First-principles data

Sr2Ca4OF10 [R-3m, #166], ion: Mn2+
functional: a hybrid's calculation of manganese's light (HSE06 ΔSCF on r2SCAN+U's structure, scaled to measurement)
photon energy of Mn(II) emission: 2.45 eV

TcBe4Si [F-43m, #216]
functional: r2SCAN meta-GGA
formation enthalpy: -0.24 eV per atom

Ti12Ni36C [P4mm, #99], non-spin-polarized
functional: r2SCAN meta-GGA
theoretical band gap: 0.00 eV

Lu6Zr13N20 [R-3m, #166]
functional: r2SCAN meta-GGA
ρ: 8.59 g/cm3
decomposition energy (negative if stable): 46 meV/atom
cohesive energy: 6.95 eV per atom
electronic DOS g(EF): 0.23 per eV per atom

(1 0 0) VRu3Ir2 surface [P1, #1]
functional: r2SCAN meta-GGA
γ_surf: 2.98 J/m2

Eu3GaO [Cmcm, #63]
functional: r2SCAN meta-GGA
volume per atom: 24.3 Å^3/atom

SrPt2O5 [P42/mnm]
functional: HSE06 hybrid DFT
theoretical direct gap Eg^dir: 2.19 eV

Sc4Ru4Ga [I4mm], (001) surface
functional: r2SCAN meta-GGA
γ_surf: 1.36 J/m2